Computed values

1. iridium palladium silicide (IrPdSi2) (space group No. 26): DFT-r2SCAN cell volume per atom 15 Å^3/atom
2. ordered Ta5Mo0.5W0.5 (space group No. 12): r2SCAN+D3(BJ)-ATM D(E) averaged from about 0.4 eV below to about 0.4 eV above EF 1.087 states/eV per atom
3. CuGe2As3 (space group No. 8): HSEsol D(E) averaged from about 0.4 eV below to about 0.4 eV above EF 0.056 states/eV per atom
4. yttrium aluminum nitride (YAl2N3) (space group No. 44): HSEsol cell volume per atom 12 Å^3/atom
5. Zn2Cd4SeTe5 (space group No. 156), (0001) in-plane biaxial strain of -1.5%: DFT-HSE06 lattice parameter along the a axis 4.423 Å, lattice parameter c 22.30 Å, crystallographic density Dx 5.703 g/cm³, mean nearest-neighbour distance 2.688 Å, shortest Cd nearest-neighbour distance 2.688 Å, largest Cd–ligand distance in the first coordination shell 2.832 Å
6. stannite-type Ag2ZnSnS4, (001) in-plane biaxial strain of +1%: DFT-HSE06 cell volume per atom 23 Å^3/atom
7. ordered Cs0.75Rb0.25NaSe0.5Te0.5 (space group No. 107): DFT-PBEsol electron effective mass m* 0.23 mₑ
8. ZrPt2S2Te4 (space group No. 156), (0001) in-plane biaxial strain of +2.25%: r2SCAN+rVV10 cell volume per atom 25 Å^3/atom
9. Sr4Zn intermetallic (space group No. 87): DFT-HSE06 (remark: without LO-TO splitting) highest phonon wavenumber at q = 0 (without LO–TO splitting) 108 1/cm
10. LaRu2Ga3 intermetallic (space group No. 191): DFT (LDA) enthalpy of formation -0.4 eV atom⁻¹
11. copper aluminum gallium sulfide (Cu3AlGa2S6) (space group No. 12): PET-OMAD-S (machine-learned potential) enthalpy of formation -0.5 eV atom⁻¹
12. chromium nitride (Cr3N2) (space group No. 166), -1.6% uniaxial strain parallel to [1-100]: DFT-PBEsol cell volume per atom 9 Å^3/atom
13. ε-Ag3Sn (space group No. 59): DFT-HSE06 lowest zone-center optical phonon frequency (negative if imaginary) 62.32 1/cm
14. indium sulfide (In2S3) (space group No. 167), (11-20) in-plane biaxial strain of -3%, no out-of-plane cell relaxation: MACE-MPA-0 (machine-learned potential) (remark: without LO-TO splitting) highest phonon wavenumber at q = 0 (without LO–TO splitting) 354 1/cm; vs observed: unstrained In2S3 (tetragonal defect spinel, I41/amd): highest zone-centre phonon = 367 cm⁻¹ (Raman scattering)
15. In4AlNSb4 (space group R3m): PET-OMat-S (machine-learned potential) elastic modulus C11 39.38 GPa, elastic modulus C12 52.23 GPa, elastic modulus C13 25.90 GPa, elastic modulus C33 83.00 GPa, elastic modulus C44 15.55 GPa
16. chromium silver telluride (CrAg3Te4) (space group No. 215): MS2 (remark: doubtful: it includes the strain energy of another functional's geometry) enthalpy of formation 0.0 eV atom⁻¹
17. AcScSeO6 (space group No. 149), in the AcScTeO6 lattice: DFT-r2SCAN (remark: without LO-TO splitting) highest phonon wavenumber at q = 0 (without LO–TO splitting) 648 1/cm
18. t-HfO2, [110] axis strained by +2%, remaining dimensions unchanged: DFT-r2SCAN mean nearest-neighbour distance 2.068 Å, shortest Hf nearest-neighbour distance 2.068 Å, largest Hf–ligand distance in the first coordination shell 2.068 Å
19. BaCuNiGa intermetallic (space group No. 160): GAM cell volume per atom 24 Å^3/atom
20. InSbS3 (space group No. 36): optB86b-vdW cell volume per atom 24 Å^3/atom
21. chalcopyrite CdGeAs2 (space group I-42d): DFT-PBEsol cell volume per atom 25 Å^3/atom
22. sodium lithium molybdenum fluoride (NaLi2MoF6) (space group No. 148), +1.5% uniaxial strain parallel to [0001]: LC-ωPBE maximum atom-resolved spin moment 2.036 μB, strain energy 0.716 meV/atom, applied uniaxial stress (σ > 0 for tension) 1.265 GPa
23. scandium aluminum nitride (ScAl5N6) (space group No. 115): GW (G0W0 from r2SCAN) theoretical band gap 4.1 eV
24. zirconium tantalum nitride (ZrTa2N) (space group No. 129): PET-OMAD-S (machine-learned potential) cell volume per atom 15 Å^3/atom